First-principles data

According to HSE06+D3, C6H10INO2 [P-1] has a calculated band-gap energy of 5.0 eV.

At the HSE06 hybrid DFT level, rock-salt mercury selenide (started as I4/mmm) shows a calculated band-gap energy of 0.0 eV. Experiment gives HgSe (F-43m) a band gap of 0.0 eV (zero-gap material).

According to HSEsol, LiZrCoSi [F-43m] has a calculated band-gap energy of 1.8 eV.

According to OFR2, FeSi2 [Cmce] (at 4 GPa) has a calculated band-gap energy of 0.9 eV. As measured, FeSi2 (beta (orthorhombic), Cmce) at ambient pressure has a band gap of 0.81 eV (single crystal, 4 K, optical transmission).

According to MS2, BaPb3 [R-3m, #166] (-1.6% biaxial strain in the (0001) plane) has a calculated band-gap energy of 0.0 eV. In experiments on unstrained BaPb3 (R-3m), the band gap is 0 eV (a metal, no gap).

According to r2SCAN+D3(BJ), VSeS [Pm, #6] (no spin) has a calculated band-gap energy of 0.0 eV.

At the r2SCANh level, Cd5BeS3Te3 [Cm] (-3.6% biaxial strain in the (001) plane) shows a calculated band-gap energy of 1.6 eV.

According to r2SCAN meta-GGA, CaCd [Pnma] (on the lattice of CaZn) has a calculated band-gap energy of 0.0 eV.

According to optB88-vdW, NaCaLaBr6 [P3] has a calculated band-gap energy of 3.1 eV.

At the r2SCAN+rVV10 level, beta-manganese pyrovanadate [C2/m, #12] (-2.4% biaxial strain in the (001) plane) shows a calculated band-gap energy of 0.2 eV. Experiment gives unstrained Mn2V2O7 (beta, monoclinic thortveitite-like, C2/m) a band gap of 1.75 eV (powder, UV-vis diffuse reflectance).

According to HSE06 hybrid DFT, YSc2GaN4 [Pmmm, #47] has a calculated band-gap energy of 1.6 eV.

At the DFT-LDA level, In6GaAs7 [R3, #146] (on the lattice of In6GaP7) shows a calculated band-gap energy of 0.4 eV.

According to HSE06 hybrid DFT, HfTa3Nb4 [Cmmm, #65] has a calculated band-gap energy of 0.0 eV.

At the HSE06 hybrid DFT level, CdSn3Se4 [R-3m, #166] (remark: doubtful: the gap is so narrow that the bands may be crossed or inverted) shows a calculated band-gap energy of 0.1 eV.

According to HSE06 hybrid DFT, UCuP2 [I4/mmm, #139] (+3% biaxial strain in the (001) plane) has a calculated band-gap energy of 0.0 eV.

According to HSE12, RhSn2 [Cmce, #64] (-1% uniaxial strain along [100]) has a calculated band-gap energy of 0.0 eV. Experiment gives unstrained RhSn2 (C16, I4/mcm) a band gap of 0 eV (a metal, no gap).